DFT results

compound; space group; system; experiment; method; remark; magnetization M [μ_B/atom]
Cr1 Pt2; I4/mmm; -; -; GGA-PBEsol; -; 0.00
As1 Cu1 Eu1; P-62m; -; As1 Cu1 Eu1 (hexagonal BeZrSi-type, P63/mmc): saturation moment per atom = 2.353 μB (single crystal, in a saturating field, 2 K, magnetometry); BEEF-vdW; -; 2.32
UIr2Ge2; I4/mmm; +2% biaxial strain in the (001) plane; -; v2-sregTM; not the ground state; 0.49
Fe3 Ni1; R-3m; -; -; vdW-DF-cx; -; 2.08
Al5 Co2 Ni1 Pt2; Amm2; uniaxial ε_[010] = +2.4%, ε_⊥ = 0; -; HSE; -; 0.27
Mn3 S2 Se1; P6_3mc; -; -; HSE; -; 2.50
Cu2 Fe1 Ga1 O4; P-6m2; [1-100], [0001] shear strain component = +2.25%; -; GGA-PBEsol; -; 0.12
C4H16Cl4FeN2; P21/c; at 1.5 GPa; -; r2SCAN+rVV10; -; 0.15
Co1 In3 Ni4; P4/mmm; -; -; r²SCAN; -; 0.34
Fe1 Y4 Zn3; P4/mmm; -; -; r²SCAN; -; 0.19
Al5 Co1 Pt4; P4/mmm; using the Rh4CoAl5 cell parameters; -; HSE; -; 0.11
Co4 Fe1 Pt1; P6/mmm; -; -; r²SCAN; -; 1.80
Te2 V1; P6_3mc; +0.75% biaxial strain parallel to (0001); -; BEEF-vdW; doubtful; 0.40
Rb4RuO4; C2/m; -; -; TPSS; -; 0.22
Co1 Fe2 Ge1; F-43m; -; saturation moment per atom = 1.35 μB (polycrystal, 5 K, SQUID magnetometry at 5 T); WC; -; 1.25
Ag2 Mg1 Mn1 O4; P2/m; -2.25% (001) biaxial strain, out-of-plane dimension fixed; -; r²SCAN; -; 0.38
Cs2 Ni1 Rh1 S4; P2/c; -2% axial strain in the [010] direction; -; HSE; -; 0.12
As1 Co2 Ni9; P4/mmm; -0.8% biaxial strain parallel to (001); -; r²SCAN; -; 0.76
I6 K2 Ru1; Fm-3m; -; -; HSE; -; 0.22
cubic quadruple perovskite LaMn7O12; -; at p = 8 GPa; LaMn7O12 (C2/m): net moment = 0.2 μB/atom (a remanent moment, at a low temperature, by magnetisation measurements, on a polycrystal); r²SCAN; -; 1.40
Sc2MnCuSi4; Amm2; on the lattice of Sc2MnCuGa4; -; GAM; -; 0.23
Fe1 Mn1 Ni5 Pt1; Amm2; -; -; HSE; -; 1.43
Cr2 P1; Pnma; -; -; GGA-PBEsol; -; 0.32
O6 Ru1 Sr3; C2/m; -; -; TM; -; 0.20